Simulation summary

Compound & Space group & Method & Remark & Result & lab value \\
\hline
Ta2RhAu & P4/mmm & r2SCAN meta-GGA & - & Ta 5d partial density of states at the Fermi level per eV per Ta atom 1.08; Rh 4d partial density of states at the Fermi level per eV per Rh atom 0.47; Au 5d partial density of states at the Fermi level per eV per Au atom 0.16 & - \\
La2Pt2Bi & P4/mbm & r²SCAN+rVV10 & - & elastic stiffness C11 126 GPa; elastic stiffness C12 70.8 GPa; elastic stiffness C13 78.1 GPa; elastic stiffness C33 117 GPa; elastic stiffness C44 28.7 GPa; elastic stiffness C66 36.8 GPa & - \\
YAcF6 & P42/m & HSE06 hybrid DFT & - & computed band gap E_g 9.2 eV & - \\
LaIrPtGa2 & P4/nmm & r2SCAN meta-GGA & - & Pt 5d orbital occupancy per atom 8.9; Pt 5d-band center vs. E_F (occupied states) -3.65 eV; Ga 4s orbital occupancy per atom 1.1; Ga 4s-band center vs. E_F (occupied states) -6.95 eV; Ga 4p orbital occupancy per atom 2.1; Ga 4p-band center vs. E_F (occupied states) -3.34 eV & - \\
CdC6O4Cl2·3H2O & C2/c & r²SCAN+rVV10 & - & volume 11 Å³ per atom & volume 11.47 Å³/atom (293 K, diffraction) \\
Hf3AlB8 & P6/mmm & r2SCAN meta-GGA & - & average Bader charge of Hf 1.65 e; average Bader charge of Al 2.35 e; average Bader charge of B -0.91 e & - \\
LaRhS3 & Pnma & r²SCAN shifted to the HSE06 gap & - & real part of the refractive index for E ∥ a at 589 nm 4.08; index of refraction along b at a wavelength of 589 nm 4.64; refractive index along the c axis at 589 nm 3.87 & - \\
iron(IV) chloride & Cmmm & r²SCAN+U+rVV10 & - & magnetization M 0.0 Bohr magnetons per atom & - \\
CoV3(PO4)6 & P1 & r²SCAN+U & - & magnetization M 0.1 Bohr magnetons per atom & - \\
KAcCuO3 & C2/m & r2SCAN meta-GGA & - & electron effective mass along b 0.60 m0; electron effective mass along a direction 2° from [100] 16 m0 & - \\
Pd3Au2Sn2 & R-3m & r2SCAN meta-GGA & - & volume 18 Å³ per atom & - \\
MnSc2NpO8 & Cmmm & r²SCAN+U & - & principal component of the electric field gradient at the manganese site -4.29 ×10²¹ V/m²; asymmetry parameter of the electric field gradient at Mn 0.24; magnitude of the Mn quadrupole coupling constant 34.3 MHz; highest nuclear quadrupole resonance frequency of manganese 10.2 MHz; principal component of the electric field gradient at the scandium site 2.55 ×10²¹ V/m²; asymmetry parameter of the electric field gradient at Sc 0.71 & - \\
Fe9(PO4)8 & P-1 & r²SCAN+U & - & magnetization M 0.1 Bohr magnetons per atom & - \\
dimagnesium silicate & Cmc2_1 & r²SCAN shifted to the HSE06 gap & - & n_∞ 1.72; ε_∞ 2.95; 589 nm refractive index 1.73; long-wavelength birefringence 0.024; birefringence (λ = 589 nm) 0.024; Abbe no. 83 & Mg2SiO4 (forsterite, Pnma): size of the birefringence 0.035 (at 589 nm, gamma minus alpha); Mg2SiO4 (olivine): refractive index 1.651 (at 589 nm, mean index) \\
CoGa & C2/m & r2SCAN meta-GGA & - & unscreened plasma frequency 2.94 eV; root-mean-square Fermi velocity 3.19 ×10⁵ m/s; λ × ρ_0 20.3 ×10⁻¹⁶ Ω m²; plasma frequency along the direction where it is lowest 1.50 eV; ħω_p (max) 3.71 eV; ρλ product along the best axis 12.3 ×10⁻¹⁶ Ω m² & - \\
ZrTiI6 & C2/m & r²SCAN+U+rVV10 & - & average Bader charge of Zr 1.97 e; average Bader charge of Ti 1.42 e; average Bader charge of I -0.56 e & - \\
Ca2RhSi2 & C2/m & r2SCAN meta-GGA & - & elastic stiffness C44 58.2 GPa; elastic stiffness C55 45.1 GPa; elastic stiffness C66 54.9 GPa; elastic stiffness C15 -18.0 GPa; elastic stiffness C25 6.1 GPa; elastic stiffness C35 -6.0 GPa & - \\
FrTbZnSe3 & Cmcm & r²SCAN+rVV10 & - & electron effective mass m_e* along the a direction 0.28 m0; conduction-band effective mass along c 0.63 m0; electron effective mass along b 1.1 m0 & - \\
LaPd7As2 & I4/mmm & r2SCAN meta-GGA & metallic, and in good metals electrons carry most of the heat & bulk/shear modulus ratio 3.91; longitudinal sound velocity 4.27 km s⁻¹; shear sound velocity 1.87 km s⁻¹; average sound velocity 2.11 km s⁻¹; Debye temperature θ_D 241 K; κ_L,min 0.66 W/m·K & - \\
Zr4Zn & I4/m & r2SCAN meta-GGA & - & real part of the dielectric function at 633 nm -3.2; imaginary permittivity ε″ at 633 nm 26 & - \\
NaBS2O8 & P2/c & r²SCAN shifted to the HSE06 gap & - & n_∞ 1.53; ε_∞ 2.34; 589 nm refractive index 1.54; long-wavelength birefringence 0.030; birefringence (λ = 589 nm) 0.031; Abbe no. 89 & - \\
Ag3AsSe4 & P-43m & r²SCAN+rVV10 & - & bulk/shear modulus ratio 5.83; longitudinal sound velocity 3.41 km s⁻¹; shear sound velocity 1.27 km s⁻¹; average sound velocity 1.44 km s⁻¹; Debye temperature θ_D 146 K; κ_L,min 0.38 W/m·K & - \\
Sr2Ag4GeSb3 & P-4m2 & r²SCAN+rVV10 & - & average Bader charge of Sr 1.44 e; average Bader charge of Ag -0.27 e; average Bader charge of Ge -0.18 e; average Bader charge of Sb -0.54 e & - \\
TiTaZn & Cmme & r2SCAN meta-GGA & - & volume 16 Å³ per atom & - \\
C28H18N6O10Zn2 & P-1 & r²SCAN+rVV10 & - & NN C–H separation 1.08 Å; NN C–O separation 1.23 Å; NN C–N separation 1.31 Å; first-neighbor distance r(C–C) 1.38 Å; NN Zn–O separation 1.96 Å & - \\
La3NbO4S3 & Pna2_1 & r²SCAN shifted to the HSE06 gap & - & n_∞ 2.39; ε_∞ 5.71; 589 nm refractive index 2.50; long-wavelength birefringence 0.042; birefringence (λ = 589 nm) 0.057; Abbe no. 17 & - \\
BaRhO2 & Cmcm & r2SCAN meta-GGA & - & heat of formation -1.9 eV atom⁻¹ & - \\
Na4CeDy3S8 & R-3m & r2SCAN meta-GGA & - & NN Dy–S separation 2.75 Å; NN Ce–S separation 2.83 Å; NN Na–S separation 2.88 Å & - \\
Y3Pt2Si2 & Cmcm & r2SCAN meta-GGA & - & total DOS at the Fermi energy calculated with SOC 0.57 per eV per atom; cohesive energy per atom with spin-orbit coupling (SOC) 5.73 eV atom⁻¹ & - \\
Ag5OF4 & I4/m & r2SCAN meta-GGA & - & magnetization 0.082 T; electron spin polarisation at ε_F -84 % & - \\
Fe2Ni3 & C2/m & r2SCAN meta-GGA & - & fractional change in magnetic moment per fractional change in volume 0.48; bulk modulus B 199 GPa & - \\
Li3B5O8(OH)2 & P4_12_12 & r2SCAN meta-GGA & - & volume 8 Å³ per atom & volume 8.54 Å³/atom (diffraction) \\